NH6AsO4 (I-42d): theory against experiment

Density
- experiment: 2.31 g/cm³ (single crystal)
- experiment: 2.311 g/cm³ (298 K)
- calculated, r²SCAN: 2.36 g/cm³
- calculated, HSE: 2.27 g/cm³

Lattice constant c
- experiment: 7.72 Å (tetragonal, paraelectric, 298 K)
- experiment: 7.729 Å (tetragonal KDP type, 298 K)
- experiment: 7.76 Å (H2_2 (KH2PO4 type))
- calculated, BLYP: 8.739 Å
- calculated, r2SCAN+D3: 7.652 Å
- calculated, r²SCAN: 7.799 Å
- calculated, PBE0: 8.285 Å
- calculated, BEEF-vdW: 8.135 Å
- calculated, GGA-PBE: 8.425 Å
- calculated, r2SCAN+rVV10: 7.606 Å
- calculated, GGA-PBEsol: 8.155 Å
- calculated, revPBE+D3: 7.761 Å
- calculated, HSE: 8.291 Å
- calculated, RPBE: 8.89 Å
- calculated, LDA: 7.698 Å
- calculated, HSE06+D3: 7.863 Å
- calculated, HSEsol: 8.087 Å

Lattice constant a
- experiment: 7.7 Å (KDP type, 298 K)
- calculated, r2SCAN0: 7.533 Å
- calculated, AM05: 7.421 Å
- calculated, HSE: 7.496 Å
- calculated, HSE06+D3: 7.508 Å
- calculated, PBE0: 7.495 Å
- calculated, LDA: 7.453 Å
- calculated, GGA-PBE: 7.555 Å
- calculated, GGA-PBEsol: 7.488 Å
- calculated, SCAN: 7.571 Å
- calculated, r²SCAN: 7.583 Å
- calculated, revPBE+D3: 7.62 Å
- calculated, vdW-DF2: 7.774 Å
- calculated, MS2: 7.597 Å
- calculated, RPBE: 7.591 Å

Formation energy
- experiment: -251.47 kcal/mol, or -0.90873 eV/atom (formation enthalpy, 298 K)
- experiment: -1059.8 kJ/mol, or -0.91534 eV/atom (formation enthalpy, single crystal, 298.15 K)
- experiment: -1064.1 kJ/mol, or -0.91905 eV/atom (formation enthalpy, single crystal, 298.15 K)
- calculated, revPBE: -0.772 eV/atom
- calculated, MS2: -0.891 eV/atom
- calculated, r2SCAN+D4: -0.953 eV/atom
- calculated, revTPSS: -0.774 eV/atom
- calculated, r²SCAN: -0.931 eV/atom
- calculated, LDA: -1.16 eV/atom
- calculated, r2SCAN+rVV10: -0.961 eV/atom
- calculated, HSE: -0.919 eV/atom
- calculated, BLYP: -0.801 eV/atom
- calculated, GGA-PBE: -0.89 eV/atom
- calculated, vdW-DF2: -0.794 eV/atom
- calculated, PBE0: -0.919 eV/atom
- calculated, SCAN: -0.939 eV/atom
- calculated, GGA-PBEsol: -0.983 eV/atom

Volume
- experiment: 9.53 Å³/atom (diffraction)
- calculated, r2SCAN0: 9.25 Å³/atom
- calculated, GGA-PBEsol: 9.53 Å³/atom
- calculated, rVV10: 9.42 Å³/atom
- calculated, r²SCAN: 9.34 Å³/atom
- calculated, r2SCAN+rVV10: 9.1 Å³/atom
- calculated, LDA: 8.91 Å³/atom
- calculated, HSE: 9.7 Å³/atom
- calculated, vdW-DF3-opt2: 9.35 Å³/atom
- calculated, PBE0: 9.7 Å³/atom
- calculated, PBE+D3: 9.45 Å³/atom
- calculated, revPBE+D3: 9.39 Å³/atom
- calculated, GGA-PBE: 10.02 Å³/atom
- calculated, revTPSS: 9.91 Å³/atom
- calculated, r2SCAN+D3: 9.14 Å³/atom